We ran r2SCAN on Fe4Pt (space group R-3m, no. 166) and found that its shear modulus μ is 80 GPa and its E-modulus is 210 GPa.
We ran r2SCAN on the Mn5Co6Ge (0001) surface (space group P-3m1, no. 164) and found that its specific surface energy is 2.22 J/m².
We ran r2SCAN on Ca2CrNbO6 (space group P2_1/c, no. 14) and found that its net spin moment is 0.00 μB per atom.
We ran HSE06+D3 on holmium(III) sulfide (space group Pnma, no. 62) (remark: 4f moments left out) and found that its net spin moment is 0.00 μB per atom.
When BaSiTeO6 (space group P312, no. 149) is calculated with derived from diffusion Monte Carlo on cohesion (with LDA's fixed nodes) and from the RPA on formation and cohesion (on r²SCAN's orbitals), the amount by which the random phase approximation underestimates the cohesive energy is 0.18 eV per atom.
When tetragonal spinel magnesium manganite is calculated with r2SCAN, the incompressibility is 144 GPa. In experiments on MgMn2O4 (tetragonal spinel, I41/amd), the bulk modulus is 156 GPa (high-pressure synchrotron powder XRD).
We ran r2SCAN on the LuFeB4 (1 1 1) surface (space group Pbam, no. 55) and found that its specific surface energy is 2.63 J/m².
We ran r2SCAN on the Cd2Si2As3P (1 0 1) surface (space group C2, no. 5) and found that its ionisation energy is 5.39 eV.
When Mn23B6 (space group Fm-3m, no. 225) is calculated with r2SCAN, the ΔHf is -0.15 eV per atom.
We ran r²SCANh on chalcopyrite magnesium silicon phosphide and found that its ΔHf is -0.54 eV per atom.
When FeRh3 (space group P-6m2) is calculated with r2SCAN, the V/N is 13.5 Å³ per atom.
We ran PBEsol+DMFT at 600 K with a fixed double counting, paramagnetic on TiMn (space group Pm-3m, no. 221) and found that its energy gap from paramagnetic DMFT is 0.0 eV, its DFT+DMFT mass enhancement factor is 1.50, its DMFT Sommerfeld coefficient Cel/T per formula unit is 10.9 mJ/(mol K²), its maximum instantaneous local moment along a single axis (DMFT) is 2.07 μ_B and its largest PM-state long-lived site magnetic moment along one axis calculated with DMFT is 0.60 μ_B.
We ran the RPA on the volume (on r²SCAN's orbitals) on magnesium scandium sulfide thiospinel and found that its RPA atomic volume is 21.36 Å³ per atom. In experiments on MgSc2S4 (Fd-3m), the volume is 21.43 Å³/atom (diffraction).
When calcium ferrite-type CaAl2O4 is calculated with r2SCAN, the shear modulus μ is 137 GPa and the E-modulus is 336.6 GPa.
When Cr2Rh2C (space group R-3m, no. 166) is calculated with r2SCAN, the incompressibility is 234 GPa.
When Fe3IrSi4 (space group R3, no. 146) is calculated with r2SCAN, the incompressibility is 195 GPa.
When orthorhombic perovskite sodium magnesium hydride is calculated with r2SCAN, the V/N is 10.9 Å³ per atom. When NaMgH3 (Pnma) is measured, the volume is 11.38 Å³/atom (diffraction).
When RbNaPbO3 (space group C2/c) is calculated with HSEsol, the calculated band gap Eg is 2.78 eV.
We ran r2SCAN on the (11-20) surface of Cu3Si (space group P63/mmc) and found that its electron work function is 4.66 eV.
When perovskite cesium calcium chloride is calculated with r²SCAN+rVV10, the EST (hole) is 0.97 eV and the energy of the self-trapped hole level above the valence band maximum is 2.83 eV.
When MgCdZn2Se4 (space group I-4, no. 82) is calculated with r2SCAN, the ΔHf is -0.97 eV per atom.
When Pt12Si5 (space group P4/n, no. 85) is calculated with r2SCAN, the incompressibility is 219 GPa.
We ran r²SCAN+U on Fe3(SO4)4·2H2O (space group P2_1/c, no. 14) and found that its V/N is 10.7 Å³ per atom. When Fe3(SO4)4·2H2O (P21/c) is measured, the volume is 10.63 Å³/atom (diffraction).
We ran r2SCAN on Ba2O(SO4) (space group Ibam, no. 72) and found that its ΔHf is -2.37 eV per atom.
We ran r2SCAN on GdFeAl4 (space group P2_1/m, no. 11) and found that its maximum atomic magnetic moment μ_max is 7.14 μ_B, its magnetization is 0.00 T, its magnitude of the spin polarisation of the Fermi-level density of states is 0.00 % and its energy advantage of parallel spin alignment over the best alternative arrangement is -80 meV per magnetic atom.
When CuGaTeS (space group Cc, no. 9) is calculated with r²SCAN+rVV10, the density ρ is 5.45 g/cm3, the signed distance to the hull of all other phases (positive above) is 37 meV/atom and the energy of cohesion is 3.67 eV per atom.
When CrNiP (space group Pnma, no. 62) is calculated with r2SCAN, the net spin moment is 1.00 μB per atom. In the lab, CrNiP (Pnma) shows a net moment of 0.272 μB/atom (with 9.7% by weight of a second CrNiP phase, at 4.2 K, from an Arrott plot of magnetisation, on a polycrystal).
When NaSrP (space group P-62m, no. 189) is calculated with diffusion Monte Carlo on cohesion (with LDA's fixed nodes), the cohesive energy E_coh from diffusion quantum Monte Carlo is 3.01 eV per atom.
We ran HSE06 on zinc-blende MgSe (space group F-43m) and found that its calculated lowest direct bandgap is 3.67 eV. Experimentally, it has a band gap of 4.05 eV (zinc blende, 300 K).
When sodium tungstate (space group Fd-3m, no. 227) is calculated with AFQMC on cohesion (against r²SCAN), the AFQMC correction to the cohesive energy is 0.02 eV per atom.
We ran r2SCAN on the Ti5Rh (1 1 0) surface (space group Cmcm, no. 63) and found that its electron work function is 3.84 eV.
When MgBe2Se3 (space group Cc, no. 9) is calculated with r²SCAN+rVV10, the density ρ is 3.91 g/cm3, the signed distance to the hull of all other phases (positive above) is 56 meV/atom and the energy of cohesion is 4.01 eV per atom.